DFT results

* YBiO4 (I41/amd): DFT (PBE) G_Hill 22.47 GPa, Hill-averaged Young's modulus 63.02 GPa, elastic tensor component C11 169.4 GPa, elastic tensor component C12 45.69 GPa, elastic tensor component C13 79.52 GPa
* lead bromide (PbBr₂), free-standing 2D crystal: RPBE valence band maximum below the vacuum level 7.03 eV
* InBAl4N6 (Cm): MACE-MPA-0 (machine-learned potential) atomic volume 10.6 Å3/atom
* Ga₂SbAs (P3m1), ordered, space group P3m1, 38% unlike pairs: PET-OMat-S+D3(BJ) (machine-learned potential) formation enthalpy -0.15 eV atom⁻¹
* 4H-silver: DFT (PBEsol) K0 118 GPa; vs experimental value: Ag (Fm-3m): bulk modulus = 100.7 GPa (300 K)
* cubic RbPbI3 (Pm-3m): MS2 harmonic average of the effective mass of holes over crystal directions 0.116 m0
* MgSn₅O₆ (Pm), at 2.5 GPa: r2SCAN+D3(BJ) unit-cell edge length a 5.640 Å, b 3.159 Å, lattice parameter c 11.59 Å, crystallographic density Dx 5.849 g/cc, average distance from each atom to its closest neighbor 2.064 Å
* Sn₆SiO₈ (P6₃mc), uniaxial [0001] strain of +1%, laterally clamped: DFT (PBE) average distance from each atom to its closest neighbor 1.959 Å, smallest first-neighbour distance of tin 2.093 Å, distance from Sn to its farthest first-shell neighbor 2.114 Å
* hafnium tetrachloride (HfCl₄) (P2/c): hybrid DFT (HSE06) calculated band gap Eg 5.23 eV
* WMoS₂Se₂ (P3m1): DFT (LDA) calculated band gap Eg 0.15 eV; vs experimental value: WMoS2Se2 (alloy, P63/mmc): optical gap = 1.74 eV (nanostructure, UV-Vis absorbance)
* W₃S₅Se (Cm), +1% equibiaxial strain in (001): PBE+D3(BJ) (remark: doubtful) average high-frequency dielectric constant 12.18, directionally averaged long-wavelength refractive index 3.489
* LiCuIBr (R3m): DFT (r2SCAN) (remark: doubtful: it includes the strain energy of another functional's geometry) formation enthalpy -0.96 eV atom⁻¹